Calculated properties

K2CaBeF6 (space group Fm-3m) by DFT (PBE) -> volume 13.4 Å³/atom
Gd(OH)$_{2}$Cl·H$_{2}$O (space group C2/m) by r2SCAN+rVV10 -> net moment 0.00 μB/atom
K$_{2}$NiBr$_{6}$ (potassium nickel bromide) (space group P4/mnc) by hybrid DFT (HSE06) -> theoretical band gap 0.91 eV
Cs$_{7}$V$_{2}$F$_{11}$ (cesium vanadium fluoride) (space group I4/mmm) by r2SCAN+U -> lead of parallel spins over the best other order -17 meV per magnetic atom
Ag$_{2}$SrSiS$_{4}$ (space group I$\bar{4}$2m) by DFT (r2SCAN) -> volume 22.0 Å³/atom
Hg$_{2}$PdPtTe$_{4}$ (mercury palladium platinum telluride) (space group P$\bar{3}$m1) by DFT (r2SCAN) -> volume 29.0 Å³/atom
K$_{4}$IrO$_{3}$Te (space group P4$_{2}$/mmc) by DFT (r2SCAN) -> net moment 0.00 μB/atom
TaW$_{2}$C$_{3}$ (tantalum tungsten carbide) (space group P6$_{3}$/mmc) by DFT (r2SCAN) -> density 15.13 g/cm³, energy above competing phases 212 meV/atom, cohesive energy 7.92 eV/atom, states at Fermi level 0.26 per eV per atom
BaHg$_{2}$F$_{6}$ (barium mercury fluoride) (space group I4/mmm) by DFT (r2SCAN) -> density 7.57 g/cm³, energy above competing phases 41 meV/atom, cohesive energy 3.34 eV/atom
Mn3NiH6 (space group R-3m) by DFT (r2SCAN) -> energy of formation -0.04 eV/atom
GdPdTl (space group P-62m) by DFT (r2SCAN) -> volume 22.6 Å³/atom; vs experimental value: volume 22.09 Å³/atom (diffraction)
SrEu(SO$_{3}$)$_{2}$ (space group Pm) by DFT (r2SCAN) -> density 4.73 g/cm³, energy above competing phases 88 meV/atom, cohesive energy 5.02 eV/atom
K$_{2}$AgP (potassium silver phosphide) (space group Cmcm) by hybrid DFT (HSE06) -> net moment 0.00 μB/atom
Cs-Au-Sn compound Cs$_{2}$AuSn (space group P$\bar{4}$m2) by DFT (r2SCAN) -> volume 45.2 Å³/atom
CsAlBr$_{4}$ (cesium aluminum bromide) (space group I4$_{1}$/a) by r2SCAN+rVV10 -> net moment 0.00 μB/atom
Mg$_{3}$AsP (space group P3m1) by DFT (r2SCAN) -> density 2.93 g/cm³, energy above competing phases 38 meV/atom, cohesive energy 3.05 eV/atom
CsZr$_{2}$Se$_{6}$ (cesium zirconium selenide) (space group Immm) by DFT (r2SCAN) -> net moment 0.00 μB/atom
PbHg2I6 (space group C2/m) by hybrid DFT (HSE06) -> theoretical least direct gap 2.58 eV
TlNdSe$_{2}$ (thallium neodymium selenide) (space group R$\bar{3}$m) by r2SCAN+rVV10 -> energy of formation -1.58 eV/atom
MgH(BH$_{4}$) (space group I2$_{1}$2$_{1}$2$_{1}$) by a fit to the RPA's screening (on r2SCAN's bands) -> inverse range of the screening 1.15 Å⁻¹
CuSnF$_{6}$ (copper tin fluoride) (space group P$\bar{1}$) by optB86b-vdW (remark: the magnetic order is undecided) -> net moment 0.12 μB/atom
Nd-Rh-In compound NdRhIn$_{5}$ (space group P4/mmm) by DFT (r2SCAN) -> density 8.29 g/cm³, energy above competing phases -29 meV/atom, states at Fermi level 0.30 per eV per atom
Na2CoS2 (space group Ibam) by DFT (r2SCAN) -> density 2.78 g/cm³, energy above competing phases 1 meV/atom, cohesive energy 3.54 eV/atom
BiTaO$_{4}$ (bismuth tantalum oxide) (space group C2/c) by DFT (r2SCAN) -> density 9.53 g/cm³, energy above competing phases 40 meV/atom, cohesive energy 5.99 eV/atom; vs experimental value: BiTaO4 (phase not stated): density 9.149 g/cm³ (from XRD lattice parameters)